[r2SCAN] CoTi (Pm-3m, #221) (remark: not the ground state): bulk modulus = 161 GPa [observed: bulk modulus = 154 GPa]
[PBE] HgMn (Pm-3m, #221): density of states within about 0.4 eV of the Fermi level = 0.581 states/eV per atom, largest spin moment on one atom = 3.444 μB [observed: ordered moment = 3.7 μB (powder, for Mn, neutron diffraction)]
[PBEsol] ordered Mg0.6Zn0.4O (R-3m, #166), +3% [0001] uniaxial strain: volume = 9.7 Å³/atom
[MACE-MPA-0 (machine-learned potential)] CaBGeP (P4/nmm, #129): volume = 18.6 Å³/atom
[PBE] NiCo3Fe2 (P3m1, #156), +3% biaxial strain parallel to (11-20), zero out-of-plane strain: mean distance to the nearest neighbour = 2.511 Å, shortest distance from Ni to its first shell of neighbours = 2.511 Å, longest distance from Ni to its first shell of neighbours = 2.589 Å
[PBE] In4ZnMgO8 (F-43m, #216): computed band gap = 1.66 eV
[PBE] Mn2Sb (P-62m, #189): magnetic moment = 1.79 μB/atom [observed: Mn2Sb (P4/nmm): net moment = 0.58 μB/atom (roughly, on a bulk sample)]
[PW91] Nb2ScKO6 (P4/mmm, #123): density of states within about 0.2 eV of the Fermi level = 0.513 states/eV per atom
[r2SCAN] NiFeB2 (Pmc21, #26) (remark: doubtful): density of states within about 0.2 eV of the Fermi level = 0.208 states/eV per atom
[CHGNet 0.3.0 (machine-learned potential)] NiKP3O9 (R3, #146), +0.75% (11-20) biaxial strain: volume = 15.3 Å³/atom [observed: unstrained NiKP3O9 (R3): volume = 14.58 Å³/atom (diffraction)]
[PBEsol] Y2Ni2SiTe (R3m): computed smallest direct gap = 0.740 eV
[WC] SnPbSTe (Cm, #8) (remark: doubtful: it includes the strain energy of another functional's geometry): energy relative to the R3m order = 0.452 meV/atom
[SevenNet-l3i5+D3(BJ) (machine-learned potential)] PbNa2O2 (P212121, #19): bulk modulus = 23 GPa
[HSE06@PBE] ordered Hf0.5Zr0.5O2 (P-4m2, #115), 5 GPa: computed band gap = 6.26 eV
[PBE] ordered Cd0.5Zn0.5Te (P3m1, #156), +1.6% (0001) biaxial strain: volume = 33.8 Å³/atom
[HSE06@PBE] Nb2O5 (P2/m, #10): computed smallest direct gap = 4.319 eV [observed: Nb2O5 (orthorhombic, Pbam): band gap = 3.5 eV]